r²SCAN+rVV10 run on CaBi4S7 (space group Cm), (20-3) surface finished: surface energy = 0.51 J/m2
G0W0 with spin-orbit coupling run on GaAl3N4 (space group Pmn21) finished: calculated band gap = 5.61 eV [expt.: Al0.75Ga0.25N (alloy, wurtzite, P63mc): band gap 5.25 eV (film, 300 K, deep-UV photoluminescence)]
r2SCAN run on Co6 Ga1 Mn5 (space group Cmmm) finished: shear modulus = 121 GPa, Young's modulus = 302 GPa
Boltzmann equation in r²SCAN, with P's mass set to 74.9 run on Mn2 P2 Ra1 (space group I4/mmm), temperature: 300, mass of: P, mass: 74.9 finished: mean width of the phonons, as a share of their frequency, at 300 K by the Boltzmann equation in r2SCAN, with one element's mass changed = 1.00 %, share of the lattice thermal conductivity that is tunnelling between modes at 300 K by the Boltzmann equation in r2SCAN, with one element's mass changed = 1.05 %, share of the heat-carrying phonons' scattering that is by four-phonon collisions at 300 K by the Boltzmann equation in r2SCAN, with one element's mass changed = 10.1 %, free path beyond which half of the heat is carried at 300 K by the Boltzmann equation in r2SCAN, with one element's mass changed = 18.5 nm
r2SCAN run on zinc-blende MgS finished: bulk modulus = 60 GPa [expt.: MgS (Fm-3m): bulk modulus 78.9 GPa]
r²SCAN+rVV10 run on Sn1 Tb5 Te5 (space group C2/m) (remark: 4f moments left out) finished: magnetic moment = 0.00 μB/atom
r²SCAN+U+rVV10 run on 2H delafossite YCuO2 finished: shear modulus = 35 GPa, Young's modulus = 96 GPa
PBEsol run on Be1 Cd4 Te5 (space group I-4), temperature: 300 finished: lattice thermal conductivity along c at 300 K by the Boltzmann equation in PBEsol = 3.55 W/(m K)